With HSE06+D3(BJ), we obtain for monoclinic In$_{4}$Ga$_{4}$SSe$_{7}$ (space group Cm) a computed widest band gap in the vicinity of the Fermi level of 1.174 eV and a computed ε(lowest unoccupied) − ε(highest occupied) of 1.174 eV. With HSE06+D3(BJ), we obtain for monoclinic W$_{3}$MoSe$_{7}$Te (space group Pm) a computed widest band gap in the vicinity of the Fermi level of 1.361 eV and a computed ε(lowest unoccupied) − ε(highest occupied) of 1.361 eV. Calculations on a 2D slab of Cu$_{2}$SnCl$_{6}$ with HSE06 yield a computed widest band gap in the vicinity of the Fermi level of 2.876 eV and a computed ε(lowest unoccupied) − ε(highest occupied) of 2.156 eV. With HSE06+D3(BJ), we obtain for Zn substituting for Al in Mg2Al2Se5 (space group P-3m1) (1 in 8) a computed widest band gap in the vicinity of the Fermi level of 2.370 eV and a computed ε(lowest unoccupied) − ε(highest occupied) of 0.000 eV. With HSE06, we obtain for a neutral cadmium vacancy defect (Vac$_\text{Cd}$) in tetragonal CuCd$_{2}$GaTe$_{4}$ (space group I$\bar{4}$2m) (32-atom cell) (remark: doubtful: the run may have ended in a false, metastable or unconverged electronic or spin state) a computed widest band gap in the vicinity of the Fermi level of 1.275 eV and a computed ε(lowest unoccupied) − ε(highest occupied) of 0.000 eV. With PBE0-1/3, we obtain for In3Ga4As7 (space group R3) a computed widest band gap in the vicinity of the Fermi level of 2.207 eV and a computed ε(lowest unoccupied) − ε(highest occupied) of 2.207 eV. Calculations on orthorhombic CsHg$_{2}$GaTe$_{4}$ (space group I222) with HSE06 yield a computed widest band gap in the vicinity of the Fermi level of 2.050 eV and a computed ε(lowest unoccupied) − ε(highest occupied) of 2.050 eV. With PBEsol, we obtain for a neutral oxygen vacancy defect (Vac$_\text{O}$) (4-fold site) in tetragonal Sr$_{3}$Sc$_{2}$Cu$_{2}$O$_{5}$Se$_{2}$ (space group I4/mmm) (28-atom cell) (remark: doubtful) a computed widest band gap in the vicinity of the Fermi level of 0.635 eV. Experimentally, undoped Sr3Sc2Cu2O5Se2 (I4/mmm) has a band gap of 2.9 eV. Calculations on a mercury-for-zinc substitution (Hg$_\text{Zn}$) (site 1 of 2) in orthorhombic MgZnO$_{2}$ (space group Pmma) (1 in 8) with B3PW91 yield a computed widest band gap in the vicinity of the Fermi level of 3.481 eV and a computed ε(lowest unoccupied) − ε(highest occupied) of 3.481 eV. As measured, Mg0.5Zn0.5O (alloy) has a band gap of 4.5 eV (film, metastable solid solution). With HSE06, we obtain for a gallium-for-cadmium substitution (Ga$_\text{Cd}$) in tetragonal KNaCdSnS$_{4}$ (space group I$\bar{4}$) (1 in 4) a computed widest band gap in the vicinity of the Fermi level of 2.863 eV and a computed ε(lowest unoccupied) − ε(highest occupied) of 0.000 eV. Calculations on hexagonal chromium disilicide with r2SCAN-L yield a computed widest band gap in the vicinity of the Fermi level of 0.457 eV and a computed ε(lowest unoccupied) − ε(highest occupied) of 0.457 eV. When it is measured, the band gap is 0.3 eV (approximate). With r2SCAN, we obtain for clinopyroxene magnesium metagermanate a computed widest band gap in the vicinity of the Fermi level of 3.337 eV and a computed ε(lowest unoccupied) − ε(highest occupied) of 3.337 eV. In the lab, MgGeO3 (Pbca) shows an optical gap of 5.68 eV (polycrystal, 295 K, diffuse reflectance). Calculations on a neutral tellurium vacancy defect (Vac$_\text{Te}$) (site 1 of 7) in rhombohedral Hg$_{2}$Zn$_{5}$Te$_{7}$ (space group R3m) (42-atom cell) with HSE06 (remark: doubtful: the cell, or its vacuum, may be too small for this result) yield a computed widest band gap in the vicinity of the Fermi level of 0.370 eV and a computed ε(lowest unoccupied) − ε(highest occupied) of 0.370 eV. Calculations on a neutral B interstitial in VB2F8 (space group C2/m) (33-atom cell) with HISS yield a computed widest band gap in the vicinity of the Fermi level of 4.054 eV, a computed ε(lowest unoccupied) − ε(highest occupied) of 4.054 eV, a net μ$_{spin}$ per cell of 10 Bohr magnetons and a largest atomic spin magnetic moment of 2.549 Bohr magnetons. Calculations on Cd2Zn4S3Se3 (space group P3m1) with DSH yield a computed widest band gap in the vicinity of the Fermi level of 2.204 eV and a computed ε(lowest unoccupied) − ε(highest occupied) of 2.204 eV. Calculations on K substituting for Rb in Cs3RbCu2As2 (space group Pm) (1 in 4) with HSE06 yield a computed widest band gap in the vicinity of the Fermi level of 1.582 eV and a computed ε(lowest unoccupied) − ε(highest occupied) of 1.582 eV. With HSE06, we obtain for Zr substituting for Ti in Sr3Ti2SnO9 (space group P-3m1) (1 in 4) a computed widest band gap in the vicinity of the Fermi level of 4.193 eV and a computed ε(lowest unoccupied) − ε(highest occupied) of 4.193 eV. Calculations on a neutral selenium-on-sulfur antisite (Se$_\text{S}$) in monoclinic PbSn$_{2}$S$_{2}$Se (space group P2$_{1}$) (24-atom cell) with evGW0@PBEsol (remark: doubtful) yield a computed widest band gap in the vicinity of the Fermi level of 0.338 eV and a computed ε(lowest unoccupied) − ε(highest occupied) of 0.338 eV. With SCAN+rVV10, we obtain for a neutral tellurium vacancy defect (Vac$_\text{Te}$) in a sheet of TeAsCl (36-atom cell) a computed widest band gap in the vicinity of the Fermi level of 1.374 eV and a computed ε(lowest unoccupied) − ε(highest occupied) of 1.374 eV. With HSE06, we obtain for orthorhombic barium yttrium oxide (space group Cmcm) a computed widest band gap in the vicinity of the Fermi level of 4.434 eV and a computed ε(lowest unoccupied) − ε(highest occupied) of 4.434 eV. Calculations on a neutral bismuth vacancy defect (Vac$_\text{Bi}$) in monoclinic Bi$_{2}$InSe$_{4}$Cl (space group C2/m) (24-atom cell) with rVV10+SOC (remark: doubtful) yield a computed widest band gap in the vicinity of the Fermi level of 0.305 eV. With PBEsol, we obtain for a neutral native hydrogen interstitial (H$_\text{i}$) in trigonal Cs$_{3}$H$_{2}$Br (space group P$\bar{3}$m1) (24-atom cell) a computed widest band gap in the vicinity of the Fermi level of 1.910 eV and a computed ε(lowest unoccupied) − ε(highest occupied) of 0.579 eV. With BLYP, we obtain for monoclinic CaV$_{2}$O$_{5}$ (space group P2$_{1}$/m) a computed widest band gap in the vicinity of the Fermi level of 2.210 eV and a computed ε(lowest unoccupied) − ε(highest occupied) of 0.649 eV. Calculations on a neutral magnesium vacancy defect (Vac$_\text{Mg}$) in orthorhombic magnesium orthogermanate (space group Fddd) (28-atom cell) with HSE06 yield a computed widest band gap in the vicinity of the Fermi level of 4.003 eV, a computed ε(lowest unoccupied) − ε(highest occupied) of 0.348 eV, a net μ$_{spin}$ per cell of 2 Bohr magnetons and a largest atomic spin magnetic moment of 0.419 Bohr magnetons. Experiment gives Mg2GeO4 (spinel, Fd-3m) an optical gap of 5.1 eV (film, spectroscopic ellipsometry). With vdW-DF3-opt2, we obtain for trigonal Mg$_{5}$ZnO$_{6}$ (space group P$\bar{3}$m1) a computed widest band gap in the vicinity of the Fermi level of 3.548 eV and a computed ε(lowest unoccupied) − ε(highest occupied) of 3.548 eV. Calculations on a neutral Sc-on-Y antisite (site 1 of 2) in Y3Sc2InN6 (space group P-3m1) (36-atom cell) with r2SCAN+D3(BJ) yield a computed widest band gap in the vicinity of the Fermi level of 0.850 eV and a computed ε(lowest unoccupied) − ε(highest occupied) of 0.850 eV. With LDA, we obtain for a tin-for-phosphorus substitution (Sn$_\text{P}$) in tetragonal MgZnSi$_{2}$P$_{4}$ (space group I$\bar{4}$) (1 in 16) (remark: doubtful) a computed widest band gap in the vicinity of the Fermi level of 0.360 eV. Calculations on a calcium-for-magnesium substitution (Ca$_\text{Mg}$) in cubic MgNbOsGa (space group F$\bar{4}$3m) (1 in 8) with HSE06 yield a computed widest band gap in the vicinity of the Fermi level of 0.911 eV and a computed ε(lowest unoccupied) − ε(highest occupied) of 0.911 eV. Calculations on monoclinic ScIn$_{4}$AlN$_{6}$ (space group C2) with r2SCAN0 yield a computed widest band gap in the vicinity of the Fermi level of 2.968 eV and a computed ε(lowest unoccupied) − ε(highest occupied) of 2.968 eV. Calculations on rhombohedral In$_{3}$Ga$_{4}$P$_{4}$As$_{3}$ (space group R3m) with r2SCAN yield a computed widest band gap in the vicinity of the Fermi level of 0.530 eV and a computed ε(lowest unoccupied) − ε(highest occupied) of 0.530 eV. Calculations on a phosphorus-for-zinc substitution (P$_\text{Zn}$) in orthorhombic zinc metagermanate (space group Pnma) (25% P) with mBJ (remark: doubtful: the cells may differ in a second way, such as a distortion that only some of them made, so their differences needn't come from the stated change) yield a computed widest band gap in the vicinity of the Fermi level of 1.039 eV and a computed ε(lowest unoccupied) − ε(highest occupied) of 0.969 eV. With HSE06, we obtain for Cl substituting for F in PdZnF4 (space group I-4) (1 in 16) a computed widest band gap in the vicinity of the Fermi level of 3.657 eV and a computed ε(lowest unoccupied) − ε(highest occupied) of 3.657 eV.